First-principles data

When RhBi2 (space group C2/m, #12) is calculated with AM05, the density of states N(E) averaged over approximately E_F ± 0.2 eV is 0.549 states/eV per atom.

We ran LC-ωPBE on Cu2MgSiSSe3 (space group Cm, #8) (fixed Cu2MnSiSSe3 cell) and found that its calculated min. direct gap is 7.028 eV and its optical transition energy (median) is 11.80 eV.

We ran DFT-HSE06 on wolframite-type NiMoO4 and found that its V/N is 10.6 Å³ per atom.

We ran TM on NbSeSH (space group R3m, #160) (-3% strain applied along the [11-20] axis) and found that its harmonic mean of the directional hole effective masses is 0.714 m₀.

When rutile GeO2 (space group P42/mnm) (+1% uniaxial strain along [100], other dimensions held) is calculated with DFT-PBEsol, the average nearest-neighbor distance is 1.888 Å, the shortest O nearest-neighbour distance is 1.888 Å and the d_max from O to its first coordination shell is 1.929 Å.

We ran DFT-PBEsol on HgGaSe2 (space group I4/mcm, #140) (at 8 gigapascals) and found that its density of states N(E) averaged over approximately E_F ± 0.2 eV is 0.351 states/eV per atom.

We ran DFT-HSE06 on Zr3Rh2PdAlIn2 (space group Amm2, #38) ((001)-plane biaxial strain: -2%) and found that its V/N is 18.0 Å³ per atom.

When GaAlPSb (space group Pmc21) (on the lattice of GaAlAsSb) is calculated with DFT-PBEsol, the G_Hill is 34.92 GPa, the Hill-averaged Young's modulus is 84.83 GPa, the Hill-averaged Poisson ratio is 0.214, the polycrystalline longitudinal sound velocity is 4.890 km/s, the polycrystalline transverse sound velocity is 2.948 km/s and the Debye temperature from elastic constants is 328.6 K.

We ran DFT-PBEsol on Ta4Ir5P5 (space group I-4) (at 6 GPa) (remark: doubtful) and found that its electron effective mass m* is 0.49 m₀.

We ran MACE-MPA-0 (machine-learned potential) on Ta2CrAg (space group P4/mmm, #123) (remark: doubtful: it relaxed to a cell whose proportions differ from the given one's by over 8%) and found that its bulk modulus K is 123 GPa.

We ran PBE0 on TiZrSnS6 (space group R-3, #148) (R-3 site ordering, fraction of unlike pairs = 100%) and found that its calculated electronic band gap is 1.84 eV.

When beta-quartz-type AlPO4 is calculated with DFT-r2SCAN, the electron effective mass m* is 0.54 m₀.

We ran DFT-r2SCAN on RbNaZnS2 (space group C2/c, #15) and found that its calculated min. direct gap is 2.950 eV.

We ran SCAN on Ta2Mo2CN3 (space group P3m1, #156) (+0.5% strain applied along the [0001] axis) and found that its density of states N(E) averaged over approximately E_F ± 0.2 eV is 0.311 states/eV per atom.

When C14H12Cl6Si2 (space group P-1, #2) (+1.5% biaxial strain parallel to (001), zero out-of-plane strain) is calculated with HSE06+D3, the calculated electronic band gap is 5.23 eV.

When L10 PtFe (space group P4/mmm) is calculated with DFT-PBEsol (remark: not the ground state), the cell parameter a is 2.702 Å, the cell parameter along the c axis is 3.650 Å, the crystal density is 15.63 g/cc, the average nearest-neighbor distance is 2.642 Å, the shortest Fe nearest-neighbour distance is 2.642 Å and the d_max from Fe to its first coordination shell is 2.702 Å. Experiment gives it a = 2.72, c = 3.72 Å (tetragonal, primitive tetragonal cell, X-ray powder diffraction). Experiment gives PtFe (tetraferroplatinum, P4/mmm) a density of 15.07 g/cm³.

We ran DFT-HSE06 on La2AsSe (space group C2/c, #15) (remark: doubtful: it includes the strain energy of another functional's geometry) and found that its ΔE vs. Pmmn order is -5.027 meV per atom.

We ran TPSSh on Be6CdHgSe8 (space group F-43m, #216) and found that its calculated min. direct gap is 2.619 eV and its optical transition energy (median) is 6.829 eV.

We ran rVV10 on ZrTeBrI (space group R3m, #160) and found that its V/N is 33.3 Å³ per atom.

We ran PBEsol+D3(BJ) on BeCdSnO4 (space group I-4, #82) and found that its harmonic mean of the directional hole effective masses is 2.406 m₀.

We ran PET-MAD-S 1.6+D3(BJ) (machine-learned potential) on C5H5NTe3 (space group P-1, #2) and found that its V/N is 14.8 Å³ per atom.

When Cu2O (space group Imma, #74) ((010)-plane biaxial strain: -0.5%) is calculated with DFT-r2SCAN, the V/N is 12.9 Å³ per atom. Measurements on unstrained Cu2O (Pn-3m) find a volume of 12.96 Å³/atom (diffraction).

We ran DFT-PBEsol on YCoIn5 (space group P4/mmm, #123) (+1.6% strain applied along the [001] axis) and found that its reflectance R at λ = 589 nm is 65.08 %, its index of refraction n for 589 nm light is 3.849, its imaginary part of the refractive index at 589 nm is 4.537, its index of refraction n for 193 nm light is 0.756 and its imaginary part of the refractive index at 193 nm is 2.276.

When MgCdZn2O4 (space group Pmm2, #25) is calculated with B3PW91, the calculated min. direct gap is 2.603 eV.